Simulation summary

r2SCAN+rVV10 run on FeCo2NiB4 (iron cobalt nickel boride) (space group Pm, #6), aluminum at the boron position (AlB) (site 3 of 4), sublattice concentration 1/16 finished: N(E) within ~0.4 eV of EF = 0.332 states/eV per atom
HSE06@PBE run on cubic magnesium silicide(111) slab, t_film = 11.0 Å finished: theoretical direct band gap = 1.841 eV [experimental value: bulk Mg2Si (Fm-3m): smallest direct gap 2.17 eV (roughly, at 77 K, by reflectivity)]
r2SCAN meta-GGA run on Mg-Pd-Cu compound MgPd2Cu (space group I4/mmm, #139), cadmium at the palladium position (CdPd) (site 1 of 2), sublattice concentration 1/16 finished: N(E) within ~0.4 eV of EF = 0.265 states/eV per atom
GGA-PBEsol run on CoCuIn (space group Cmcm), Fe substituting for Co, 1 in 8 finished: a-axis lattice constant = 4.032 Å, unit-cell parameter b = 8.485 Å, c = 5.005 Å, ⟨d⟩ from the doped site to its 12 NNs = 2.702 Å, volume change per atom = 0.358 %
HSEsol run on Cu3Na3P2SSe7 (space group P1, #1) (remark: doubtful: it includes the strain energy of another functional's geometry) finished: ΔE_mix vs. P1 Na3Cu3P2S8 and P1 Na3Cu3P2Se8 = -0.239 meV atom⁻¹
r2SCAN+D3(BJ) run on N2OTaY(110) slab (space group Pmc21, #26), t_film = 6.3 Å finished: ionisation energy = 6.27 eV
r2SCAN meta-GGA run on Pd-Ag compound Pd2Ag7 (space group P-31m, #162), (10-10) slab, t_film = 4.3 Å finished: average nearest-neighbor distance = 2.772 Å, geometric slab thickness excluding atomic radii = 2.824 Å, smallest interatomic separation = 2.618 Å
GGA-PBEsol run on SrPd2Ga (space group P63/mmc), neutral H interstitial, 32-atom cell finished: N(E) within ~0.4 eV of EF = 0.430 states/eV per atom
r2SCAN meta-GGA run on BrCs3H2 (space group P-3m1, #164), neutral native hydrogen interstitial (H(i)), 24-atom simulation cell, with respect to the elemental phases finished: ΔEf = 0.92 eV
r2SCAN meta-GGA run on ordered Mg0.6Zn0.4(100) slab (space group Immm, #71), t_film = 6.6 Å finished: average nearest-neighbor distance = 2.693 Å, geometric slab thickness excluding atomic radii = 4.743 Å, smallest interatomic separation = 2.500 Å
GGA-PBEsol run on Mg-Sc-Zr compound Mg2Sc2Zr (space group I4/mmm, #139) finished: ΔEf = -0.05 eV per atom
HSE06 hybrid DFT run on SrRuPb2O6 (strontium ruthenium lead oxide) (space group P21/c, #14), (001) slab, t_film = 16.6 Å finished: maximum local spin moment = 1.554 μ_B
PBEsol+DMFT run on Ni5InTe (space group P4/mmm) finished: largest lasting magnetic moment of any d shell in the paramagnetic regime = 0.091 μ_B, maximum equal-time d-shell moment = 0.995 μ_B
r2SCAN meta-GGA run on CaLaCuGa (space group F-43m), (110) surface, 10.2 Å film finished: N(E) within ~0.2 eV of EF = 0.518 states/eV per atom
RPA@r2SCAN run on C3Ge2 (space group Cm, #8) finished: ΔEf = 0.57 eV per atom
r2SCAN meta-GGA run on Ti-Mn compound TiMn2 (space group Fd-3m, #227), iron at the manganese position (FeMn), sublattice concentration 1/16 (remark: doubtful) finished: substitution energy E_sub = -1.40 eV
GGA-PBEsol run on HgMg2SSeTe (space group Cm, #8) (remark: doubtful: the gap is so narrow that the bands may be inverted) finished: reciprocal of the direction-averaged inverse hole effective mass = 0.139 m_e
GGA-PBEsol run on TaCo2NiSi5 (tantalum cobalt nickel silicide), film, in (11-20) orientation,, film thickness ~8 Å, plane indexed on the ordered lattice, Pt replacing the outermost Co atoms finished: N(E) within ~0.2 eV of EF = 0.416 states/eV per atom
vdW-DF-cx run on MoNbSe3Te (space group Pmn21, #31) finished: N(E) within ~0.4 eV of EF = 0.661 states/eV per atom
M06 run on CrAuSe4 (chromium gold selenide) (space group P2/m, #10), neutral missing gold atom (VAu), 24 atoms/cell finished: theoretical highest occupied to lowest unoccupied eigenvalue gap = 0.000 eV
DFT-LDA run on Pd2Se6Te(0001) slab (space group P-31m, #162), t_film = 19.4 Å finished: N(E) within ~0.2 eV of EF = 0.403 states/eV per atom
GGA-PBEsol run on CaF2-type nickel disilicide, zirconium at the nickel position (ZrNi), sublattice concentration 1/8 finished: N(E) within ~0.4 eV of EF = 0.377 states/eV per atom
optB86b-vdW run on Sc6RhAs2 (scandium rhodium arsenide) (space group P-62m, #189), (10-10) slab, t_film = 19.0 Å (remark: doubtful: it includes the strain energy of another functional's geometry) finished: E_surf = 1.13 J/m^2
SevenNet-l3i5 (machine-learned potential) run on BaOSb2Sr3 (space group I4mm, #107) finished: second-order elastic constant C44 = 13.87 GPa, ν_VRH = 0.295, isotropic aggregate VP = 3.393 km/s, isotropic aggregate VS = 1.830 km/s, Debye temperature from elastic constants = 190.7 K